Computed values

B3LYP gives tetragonal PbTiO3 [P4mm] (+1% biaxial strain in the (001) plane) a calculated band gap of 3.22 eV.
HSEsol gives a sheet of BiCl3 an ionization energy of 8.44 eV.
GGA-PBEsol gives zinc-blende GaSb [F-43m] a lattice constant a of 6.112 Å, a density of 5.571 g/cm³, a mean distance to the nearest neighbour of 2.646 Å, a shortest distance from Sb to its first shell of neighbours of 2.646 Å and a longest distance from Sb to its first shell of neighbours of 2.646 Å. Experimentally, it has a = 6.09 Å (single crystal, 300 K) and a density of 5.6 g/cm³ (solid at its melting point).
GGA-PBE gives hexagonal FeS [P6<sub>3</sub>/mmc, hexagonal] a volume of 12.2 Å³/atom. Experimentally, FeS (P-62c) has a volume of 15.08 Å³/atom (294 K, diffraction).